Calculated properties

tetragonal Ir$_8$Ge (I4/mmm, no. 139), under biaxial strain of +1% in the (110) plane | r²SCAN | lattice constant a 8.149 Å | lattice constant c 3.928 Å | density 20.51 g/cm³ | mean distance to the nearest neighbour 2.675 Å | shortest distance from Ge to its first shell of neighbours 2.688 Å | longest distance from Ge to its first shell of neighbours 2.816 Å
orthorhombic C$_2$N$_2$Te$_3$ (Pnma, no. 62), P = 2 GPa | r2SCAN+rVV10 | lattice constant a 9.788 Å | lattice constant b 14.14 Å | lattice constant c 4.594 Å | density 4.543 g/cm³ | mean distance to the nearest neighbour 1.641 Å | shortest distance from C to its first shell of neighbours 1.164 Å
PbTi2SnO6 (Amm2), -0.5% uniaxial strain along [100] | HSE | lattice constant a 3.779 Å | lattice constant b 7.581 Å | lattice constant c 9.492 Å | density 6.321 g/cm³ | mean distance to the nearest neighbour 1.957 Å | shortest distance from Pb to its first shell of neighbours 2.539 Å
orthorhombic ordered GeSe$_{0.5}$Te$_{0.5}$ (Pmn2$_1$, no. 31) | r2SCAN+rVV10 | lattice constant a 3.971 Å | lattice constant b 11.30 Å | lattice constant c 4.641 Å | density 5.609 g/cm³ | mean distance to the nearest neighbour 2.640 Å
MgTeMoO6 (P21212), +3% biaxial strain in the (001) plane | r2SCAN+rVV10 | lattice constant a 5.168 Å | lattice constant b 5.405 Å | lattice constant c 8.660 Å | density 4.720 g/cm³ | mean distance to the nearest neighbour 1.852 Å | shortest distance from Mo to its first shell of neighbours 1.712 Å; vs measured: MgTeMoO6 (P21212): a = 5.038, b = 5.269, c = 8.899 Å (296 K, diffraction, on the paper's own axes)
orthorhombic C$_8$H$_{10}$ (Pbca, no. 61), under biaxial strain of -1.5% in the (100) plane | HSE06+D3 | lattice constant a 5.962 Å | lattice constant b 16.31 Å | density 1.057 g/cm³ | mean distance to the nearest neighbour 1.100 Å | shortest distance from C to its first shell of neighbours 1.066 Å | longest distance from C to its first shell of neighbours 1.202 Å; vs measured: C8H10 (Pbca): a = 5.953, b = 16.743, c = 7.059 Å (150 K, diffraction, on the paper's own axes)
monoclinic Ti$_2$V$_2$C$_3$ (C2/m, no. 12), under biaxial strain of -0.75% in the (001) plane | r²SCAN | lattice constant a 9.997 Å | lattice constant b 3.002 Å | lattice constant c 5.138 Å | density 5.184 g/cm³ | mean distance to the nearest neighbour 2.035 Å | shortest distance from C to its first shell of neighbours 1.997 Å
trigonal Fe$_7$Al$_2$ (P$\bar{3}$m1, no. 164), P = 5 GPa | GGA-PBEsol | lattice constant a 3.971 Å | lattice constant c 7.266 Å | density 7.445 g/cm³ | mean distance to the nearest neighbour 2.375 Å | shortest distance from Fe to its first shell of neighbours 2.316 Å | longest distance from Fe to its first shell of neighbours 2.816 Å
monoclinic C$_2$H$_6$Br$_2$SSe (P2$_1$/c, no. 14), P = 0.5 GPa | r2SCAN+D3(BJ) | lattice constant a 6.480 Å | lattice constant b 6.887 Å | lattice constant c 15.80 Å | density 2.893 g/cm³ | mean distance to the nearest neighbour 1.496 Å | shortest distance from C to its first shell of neighbours 1.085 Å; vs measured: C2H6Br2SSe (P21/c): a = 6.518, b = 6.895, c = 16.17 Å (single crystal, 100 K, single-crystal X-ray diffraction, on the paper's own axes)
hexagonal Pd$_2$Pb (P6$_3$/mmc, no. 194) | r²SCAN | lattice constant a 4.660 Å | lattice constant c 5.751 Å | density 12.90 g/cm³ | mean distance to the nearest neighbour 2.752 Å | shortest distance from Pd to its first shell of neighbours 2.690 Å | longest distance from Pd to its first shell of neighbours 3.050 Å
orthorhombic ZrTaNbMoS$_8$ (Pmm2, no. 25) | r2SCAN+D3(BJ) | lattice constant a 3.341 Å | lattice constant b 12.27 Å | lattice constant c 5.820 Å | density 4.995 g/cm³ | mean distance to the nearest neighbour 2.461 Å
triclinic La$_4$Pd$_3$Rh (P$\bar{1}$, no. 2) | r²SCAN | lattice constant a 7.458 Å | lattice constant b 7.473 Å | lattice constant c 7.955 Å | density 8.075 g/cm³ | mean distance to the nearest neighbour 2.968 Å | shortest distance from La to its first shell of neighbours 2.934 Å
Y2CF2 (P-3m1) | GGA-PBEsol | lattice constant a 3.627 Å | lattice constant c 6.327 Å | density 5.249 g/cm³ | mean distance to the nearest neighbour 2.387 Å; vs measured: a = 3.665, c = 6.297 Å (300 K, powder XRD)
rhombohedral Ti (R$\bar{3}$m, no. 166) | r²SCAN | lattice constant a 2.926 Å | lattice constant c 21.07 Å | density 4.577 g/cm³ | mean distance to the nearest neighbour 2.875 Å; vs measured: Ti (hex, P63/mmc): density = 4.51 g/cm³
trigonal In$_3$AlGa$_2$P$_3$Sb$_3$ (P31m, no. 157), ordered P31m structure with 67% unlike-atom pairs | HSE | lattice constant a 7.355 Å | lattice constant c 6.985 Å | density 4.917 g/cm³ | mean distance to the nearest neighbour 2.491 Å
Cu₂HgSnTe₄ (No. 82) | GGA-PBEsol | lattice constant a 6.172 Å | lattice constant c 12.36 Å | density 6.751 g/cm³ | mean distance to the nearest neighbour 2.609 Å; vs measured: Cu2HgSnTe4 (tetragonal, I-42m): density = 6.81 g/cm³ (calculated from lattice parameters, X-ray diffraction)
orthorhombic ScInTe$_3$ (Cmc2$_1$, no. 36) | r2SCAN+D3(BJ) | lattice constant a 4.286 Å | lattice constant b 21.84 Å | lattice constant c 7.066 Å | density 5.450 g/cm³ | mean distance to the nearest neighbour 2.806 Å
LaCoO3 (Imma), at 3 GPa | GGA-PBEsol | lattice constant a 5.299 Å | lattice constant b 7.485 Å | lattice constant c 5.402 Å | density 7.621 g/cm³ | mean distance to the nearest neighbour 2.000 Å | shortest distance from La to its first shell of neighbours 2.382 Å; vs measured: LaCoO3 (R-3c) at ambient pressure: density = 7280 kg/m³, or 7.28 g/cm³ (298 K, theoretical density from lattice constants)
orthorhombic La$_2$O$_3$ (Pnma, no. 62), under biaxial strain of -1% in the (100) plane | r²SCAN | lattice constant a 6.354 Å | lattice constant b 3.560 Å | lattice constant c 13.81 Å | density 6.931 g/cm³ | mean distance to the nearest neighbour 2.412 Å | shortest distance from O to its first shell of neighbours 2.361 Å; vs measured: unstrained La2O3 (P-3m1): density = 6.51 g/cm³ (theoretical full density)
rhombohedral Ge$_5$Si$_8$C (R3m, no. 160), under biaxial strain of -3% in the (0001) plane | r²SCAN | lattice constant a 3.698 Å | lattice constant c 66.34 Å | density 3.804 g/cm³ | mean distance to the nearest neighbour 2.259 Å | shortest distance from Si to its first shell of neighbours 2.203 Å | longest distance from Si to its first shell of neighbours 2.389 Å
triclinic InFeTiO$_5$ (P$\bar{1}$, no. 2) | PBE+U | lattice constant a 5.062 Å | lattice constant b 5.856 Å | lattice constant c 7.028 Å
Ti$_4$AlN$_3$ MAX phase | GGA-PBEsol | lattice constant a 2.965 Å | lattice constant c 23.25 Å | density 4.885 g/cm³ | mean distance to the nearest neighbour 2.165 Å | shortest distance from N to its first shell of neighbours 2.050 Å | longest distance from N to its first shell of neighbours 2.119 Å; vs measured: a = 2.991, c = 23.396 Å (diffraction), density = 4.76 g/cm³ (hexagonal, calculated from lattice parameters)
tetragonal IrCoAl$_2$ (P4/mmm, no. 123), under biaxial strain of +1% in the (001) plane | r²SCAN | lattice constant a 2.960 Å | lattice constant c 5.752 Å | density 10.06 g/cm³ | mean distance to the nearest neighbour 2.515 Å | shortest distance from Co to its first shell of neighbours 2.490 Å | longest distance from Co to its first shell of neighbours 2.490 Å
tetragonal AgCuAl$_2$S$_4$ (I$\bar{4}$2m, no. 121) | HSE | lattice constant a 5.294 Å | lattice constant c 11.35 Å | density 3.692 g/cm³ | mean distance to the nearest neighbour 2.314 Å | shortest distance from Cu to its first shell of neighbours 2.341 Å | longest distance from Cu to its first shell of neighbours 2.341 Å
monoclinic Mg$_2$Ni$_2$Si$_3$ (C2/m, no. 12) | r²SCAN | lattice constant a 9.181 Å | lattice constant b 3.770 Å | lattice constant c 6.288 Å | density 4.279 g/cm³ | mean distance to the nearest neighbour 2.375 Å | β of the conventional cell 116.8 °
cubic AlN (F$\bar{4}$3m, no. 216), P = 9 GPa | HSE | lattice constant a 4.308 Å | density 3.405 g/cm³ | mean distance to the nearest neighbour 1.865 Å | shortest distance from Al to its first shell of neighbours 1.865 Å | longest distance from Al to its first shell of neighbours 1.865 Å | change in volume -3.834 %; vs measured: AlN (P63mc) at ambient pressure: density = 3.3 g/cm³ (ceramic, AlN > 97%); AlN (zincblende, F-43m) at ambient pressure: a = 4.38 Å
tetragonal ordered Zr$_{0.5}$Ti$_{0.5}$O$_2$ (P$\bar{4}$2$_1$m, no. 113), +2% uniaxial deformation along [001] | GGA-PBEsol | lattice constant a 4.691 Å | lattice constant c 6.323 Å | density 4.849 g/cm³ | mean distance to the nearest neighbour 1.981 Å | shortest distance from Ti to its first shell of neighbours 1.949 Å | longest distance from Ti to its first shell of neighbours 2.000 Å; vs measured: unstrained Zr0.5Ti0.5O2 (orthorhombic, Pbcn): density = 5.15 g/cm³ (theoretical density from unit cell)
LiCdI3 (C2/m), +1.6% uniaxial strain along [100] | HSE06+D3 | lattice constant a 14.90 Å | lattice constant b 4.326 Å | lattice constant c 11.96 Å | density 4.320 g/cm³ | mean distance to the nearest neighbour 2.810 Å | shortest distance from Li to its first shell of neighbours 2.844 Å
Ru2Nb2C3 (C2/m), +1% biaxial strain in the (010) plane | r²SCAN | lattice constant a 10.42 Å | lattice constant b 3.202 Å | lattice constant c 5.268 Å | density 8.334 g/cm³ | mean distance to the nearest neighbour 2.094 Å | shortest distance from C to its first shell of neighbours 2.041 Å
trigonal MoReS$_4$ (P$\bar{3}$m1, no. 164) | r2SCAN+D3(BJ) | lattice constant a 3.188 Å | lattice constant c 24.23 Å | density 6.392 g/cm³ | mean distance to the nearest neighbour 2.394 Å
monoclinic InSH (Pm, no. 6), -2% uniaxial deformation along [001] | HSE06+D3 | lattice constant a 3.867 Å | lattice constant b 10.50 Å | lattice constant c 3.792 Å | density 3.660 g/cm³ | mean distance to the nearest neighbour 1.919 Å | shortest distance from S to its first shell of neighbours 2.505 Å
orthorhombic CaPbSn$_2$O$_6$ (Pmm2, no. 25), P = 3 GPa | r²SCAN | lattice constant a 4.021 Å | lattice constant b 8.064 Å | lattice constant c 4.083 Å | density 7.283 g/cm³ | mean distance to the nearest neighbour 2.113 Å | shortest distance from O to its first shell of neighbours 1.994 Å